Crystal; Space group; System; Functional; Theoretical band gap [eV]; observed
1T-tin disulfide; -; biaxially strained by +2% in the (0001) plane; GW (G₀W₀@PBE); 1.68; unstrained SnS2 (hexagonal, P-3m1): band gap 2.3 eV
K2PdBr4 (potassium tetrabromopalladate(II)); P4/mmm; using the K2PdCl4 cell parameters; DFT (r2SCAN); 1.20; unstrained K2PdBr4 (P4/mmm): optical gap 1.82 eV (single crystal, 8 K, optical absorption)
Na; Im-3m; at 2 GPa; DFT (PBEsol); 0.00; Na (bcc, Im-3m) at ambient pressure: band gap 0 eV (a metal, no gap)
Sn3GeO8; Immm; -; DFT (PBEsol); 0.89; -
Mg2Si; Fm-3m; +1.6% uniaxial strain along [111], other dimensions held; mBJ; 0.55; unstrained Mg2Si (antifluorite, Fm-3m): band gap 0.77 eV (0 K)
AgCuAl2; Fm-3m; -; DFT (LDA); 0.00; -
c-boron phosphide; -; uniaxial strain ε = +0.5% along [111]; hybrid DFT (HSE06); 2.03; unstrained BP (zincblende, F-43m): band gap 2.1 eV (300 K)
4H-carbon; -; -; DFT (LDA); 4.58; C (phase not stated): band gap 5.47 eV (300 K)
CaO (calcium oxide); -; biaxially strained by +1.2% in the (001) plane; DFT (PBEsol); 3.47; unstrained CaO (Fm-3m): band gap 6.9 eV (direct, from optical data)
B3 aluminum phosphide; -; biaxially strained by +1% in the (001) plane; hybrid DFT (HSE06); 2.24; unstrained AlP (F-43m): band gap 2.43 eV
GaAl2NP2; P3m1; -; r2SCAN+rVV10; 0.52; -
NiAs-type IrSn; P6_3/mmc; under biaxial strain of +1.6% in the (0001) plane, other dimensions fixed; DFT (LDA); 0.00; -
SiSn; P63mc; +1.5% biaxial strain in the (0001) plane; PBE0; 1.24; -
wurtzite cadmium sulfide; -; -; HSE06@PBE; 2.11; band gap 2.58 eV (at 1.3 K)
RbTlO2; R-3m; -; DFT (r2SCAN); 1.34; -
MgCdS2; P-4m2; biaxially strained by +2% in the (001) plane; HSE06@PBE; 3.10; -
rutile germanium dioxide; P4_2/mnm; -; revPBE; 1.40; band gap 4.68 eV (rutile, 10 K, optical absorption)
fluorite-type platinum dialuminide; -; using the PtGa2 cell parameters; DFT (PBEsol); 0.00; unstrained PtAl2 (Fm-3m): band gap 0 eV (a metal, no gap)
zinc blende beryllium sulfide; F-43m; -; DFT (LDA); 3.82; band gap 5.5 eV
zinc blende magnesium selenide; F-43m; -; GW (G₀W₀@PBE); 4.14; band gap 4.0 eV (zincblende)
zinc-blende GaAs; F-43m; +2.4% uniaxial strain along [110], other dimensions held; DFT (LDA); 0.19; unstrained GaAs (F-43m): band gap 1.42 eV (300 K)
AlBP2; R3m; -1% uniaxial strain along [11-20]; DFT (PBEsol); 0.20; -
BAl2As3; Imm2; -; HSE06@PBE; 1.40; -
alpha-GeTe; R3m; -1% uniaxial strain along [1-100]; DFT (PBE); 0.55; unstrained GeTe (R3m): optical gap 0.5 eV